Formula, Space group, System, Theory, Remark, Result, experimental value
BSiAsN4, R3, -, PBEsol, -, volume 13 Å³/atom, -
AgInSn, I4mm, -, HSE06, -, bulk modulus 55 GPa, -
Mg2PbS3, P-3m1, -, PBEsol, without LO-TO splitting, highest zone-center phonon 344 cm-1, -
P (elemental phosphorus), Amm2, -1% biaxial strain in the (001) plane, r2SCAN+D3(BJ), -, lattice constant a 3.209 Å; lattice constant b 9.839 Å; lattice constant c 7.904 Å; density 2.473 g/cm³; mean distance to the nearest neighbour 2.160 Å; shortest distance from P to its first shell of neighbours 2.125 Å, unstrained P (molecular P4): density 1.82 g/cm³
NaH2N, Pmmn, -, r2SCAN+D4, -, mean electronic relative permittivity 2.703; long-wavelength refractive index (mean over directions) 1.644, -
B20 NiSi, P213, +2.4% uniaxial strain along [111], r²SCAN, -, volume 11 Å³/atom, unstrained NiSi (Pnma): volume 12.10 Å³/atom (diffraction)
La5YAu4Li2, I4mm, -, r2SCAN+SOC, -, volume 27 Å³/atom, -
YPb2NbO6, C2/m, -, r2SCAN+rVV10, -, hole mass (harmonic mean over directions) 0.779 m_e, -
Al (aluminium), Fm-3m, -2.4% uniaxial strain along [111], LAK, "doubtful: the k-mesh, or the interpolation on it, may be too coarse", volume 16 Å³/atom, unstrained Al (Fm-3m): volume 16.41 Å³/atom (diffraction)
Na2CsNbO4, I-42m, -2% biaxial strain in the (001) plane, HISS, without LO-TO splitting, highest zone-center phonon 861 cm-1, -
WRuCoNi, Pmmm, -, PET-OMat-S (machine-learned potential), -, formation energy 0.0 eV/atom, -
GaB4P4Sb, I-4, -, PBEsol, -, static dielectric constant 12, -